Calculated properties

According to r²SCAN, InAgTe2 [I-42d] has a V/N of 34 Å3/atom. In experiments on it, the volume is 33.02 Å³/atom (diffraction).

At the GGA-PBEsol level, Pt6Cu8SnPb [P-1] shows a density of states within about 0.4 eV of the Fermi energy of 0.354 states/eV per atom.

According to mBJ, ZrSrTeO6 [P312] has an electron effective mass of 0.93 m₀.

At the WC level, Ba3Sc2Bi4 [C2/m] (+1.5% biaxial strain in the (100) plane) shows an electron effective mass of 1.04 m₀.

At the r²SCAN level, LaSF [P63/mmc] shows a calculated bandgap energy of 2.3 eV. In experiments on LaSF (P4/nmm), the optical gap is 2.8 eV (at an unstated temperature).

At the HSE06 level, CrTi3CN [Amm2] shows a calculated bandgap energy of 0.0 eV.

According to AM05, Mo4TaTi [Cmmm] has a density of states within about 0.2 eV of the Fermi energy of 0.578 states/eV per atom.

According to r²SCAN, WC-type RuB has a V/N of 10 Å3/atom.

At the TPSS level, Zr3Hf2N4 [P-3m1] (remark: doubtful) shows a density of states within about 0.2 eV of the Fermi energy of 0.451 states/eV per atom.

According to HSEsol, Sc6As4TeS [C2/m] has a density of states within about 0.4 eV of the Fermi energy of 0.282 states/eV per atom.

At the SevenNet-0 (machine-learned potential) level, SnZr3HfO10 [R3m] shows a wavenumber of the lowest-lying optical phonon at the Brillouin zone centre (negative if imaginary) of 69.38 cm-1.

At the GGA-PBEsol level, PdPtB [Fdd2] shows a bulk modulus of 222 GPa.